Crystal & Symmetry & System & Functional & Remark & Result & experiment \\
\hline
Cu8Ru & I4/mmm & - & r2SCAN+SOC & - & volume 11.8 Å³/atom & - \\
Y3CoZn2 & P4/mmm & - & DFT (LDA) & - & spin polarisation near the Fermi level -12.02 %; largest spin moment on one atom 0.602 μB & - \\
C6Cl4O2 & P21/c & -1.5% biaxial strain parallel to (001) & DSH & - & calculated smallest direct gap 4.383 eV & - \\
ordered Mg0.5Hg0.5S & Cm & +2% biaxial strain parallel to (001) & hybrid DFT (HSE06) & - & lattice constant a 13.87 Å; lattice constant b 4.197 Å; lattice constant c 6.907 Å; density 4.881 g/cm³; mean distance to the nearest neighbour 2.490 Å; shortest distance from Hg to its first shell of neighbours 2.572 Å & - \\
Ti2AuAl & I4/mmm & - & MACE-MPA-0 (machine-learned potential) & - & formation energy -0.46 eV/atom & - \\
Nb6C5N & P-31m & -0.5% biaxial strain parallel to (0001) & PET-OMAD-S (machine-learned potential) & - & volume 10.8 Å³/atom & - \\
Mg6NiGa2 & P-62m & - & DFT (r2SCAN) & - & elastic constant C44 33.23 GPa; Poisson's ratio (Hill average) 0.264; longitudinal speed of sound in a polycrystal 5.283 km/s; transverse speed of sound in a polycrystal 2.991 km/s; elastic Debye temperature 373.8 K & - \\
Cd5S2SeTe2 & Cm & - & PET-OMAD-S (machine-learned potential) & without LO-TO splitting & highest zone-center phonon 276 cm-1 & - \\
V4C2SnGe & P-6m2 & - & SCAN & - & calculated band gap 0.00 eV & - \\
CeGa & Cmcm & - & DFT-PBEsol & - & lattice constant a 4.288 Å; lattice constant b 11.03 Å; lattice constant c 4.071 Å; density 7.238 g/cm³; mean distance to the nearest neighbour 2.822 Å; shortest distance from Ga to its first shell of neighbours 2.573 Å & a = 4.473, b = 11.339, c = 4.201 Å (on the paper's own axes) \\
Ta2Co2Al & P4/mbm & +1.5% biaxial strain in the (001) plane & DFT-PBEsol & doubtful: the k-mesh, or the interpolation on it, may be too coarse & density of states within about 0.2 eV of the Fermi level 0.653 states/eV per atom & - \\
ScB4P5 & I-4 & - & DFT-PBEsol & - & volume 13.6 Å³/atom & - \\
K2Hf2O5 & C2/m & - & DFT (r2SCAN) & doubtful: two programs disagree under PBEsol & formation energy -3.11 eV/atom & - \\
SrGeSb2O8 & C2/m & - & DD-r2SCANH & - & calculated band gap 4.58 eV & - \\
A15 V3Ir & - & strained +3% in shear between [110] and [001] & DFT (r2SCAN) & - & mean distance to the nearest neighbour 2.446 Å; shortest distance from Ir to its first shell of neighbours 2.640 Å; longest distance from Ir to its first shell of neighbours 2.684 Å & - \\
V5Se2 & I4/mmm & strained +3% in shear between [100] and [001] & rVV10 & - & calculated band gap 0.00 eV & - \\
TaNbCo4Mo2 & P-4m2 & +1.5% biaxial strain in the (001) plane & DFT (r2SCAN) & - & volume 13.5 Å³/atom & - \\
ZrHg2Sb & I-4m2 & -2.4% biaxial strain parallel to (001), zero out-of-plane strain & SCAN+rVV10 & - & density of states within about 0.2 eV of the Fermi level 0.400 states/eV per atom; mean Fermi velocity 5.428 10⁵ m/s; energy relative to the unstrained cell 20.11 meV/atom; mean in-plane stress, positive in tension -6.613 GPa & - \\
Hf3Ga2 & P4/mbm & - & DFT (r2SCAN) & - & lattice constant a 7.224 Å; lattice constant c 3.661 Å; density 11.73 g/cm³; mean distance to the nearest neighbour 2.682 Å & - \\
Na2InH5 & P4/mmm & - & DFT (LDA) & - & lowest optical phonon at the zone centre (negative if imaginary) -478.5 cm⁻¹ & - \\
Hf2ScN & P63/mmc & - & hybrid DFT (HSE06) & without LO-TO splitting & highest zone-center phonon 484 cm-1 & - \\
Ba2Pb2Sb2O & I4/mmm & - & DFT (LDA) & - & density of states within about 0.2 eV of the Fermi level 0.185 states/eV per atom & - \\
Fe2Co2Al3Si & P4/mmm & ordered, space group P4/mmm, 8% unlike pairs & DFT-PBEsol & - & volume 11.1 Å³/atom & - \\
NaHS & P4/nmm & - & DFT (LDA) & - & formation energy -0.77 eV/atom & NaHS (II, R-3m): formation enthalpy -56.5 kcal/mol \\
Ga6NP3As2 & Pm & - & MACE-MPA-0+D3(BJ) (machine-learned potential) & - & elastic Debye temperature 353.8 K & - \\
Mg7CuO8 & R-3m & P = 10 GPa & DFT (r2SCAN) & - & volume 8.8 Å³/atom & - \\
Ga2Se3 & Pnma & - & PBE0-1/3 & - & calculated smallest direct gap 3.418 eV; median energy of the optical transitions 7.515 eV & Ga2Se3 (α, sphalerite, F-43m): smallest direct gap 2.1 eV \\
LaCoPb6 & P4/mmm & - & DFT-PBEsol & without LO-TO splitting & highest zone-center phonon 135 cm-1 & - \\
Ni & Fm-3m & +1.5% biaxial strain parallel to (110), zero out-of-plane strain & DFT-PBEsol & - & magnetic moment 0.62 μB/atom & unstrained Ni (fcc, Fm-3m): saturation moment per atom 0.61 μB (0 K) \\
Ca4Cd2As2BiSb & Cm & - & DFT (r2SCAN) & - & calculated smallest direct gap 0.884 eV & - \\
orthorhombic-II HfO2 & - & -1.5% biaxial strain parallel to (001) & SevenNet-0 (machine-learned potential) & - & volume 9.9 Å³/atom & unstrained HfO2 (P21/c): volume 11.53 Å³/atom (diffraction) \\
Nb2Co4Si3 & P-3m1 & - & DFT (LDA) & - & formation energy -0.36 eV/atom & - \\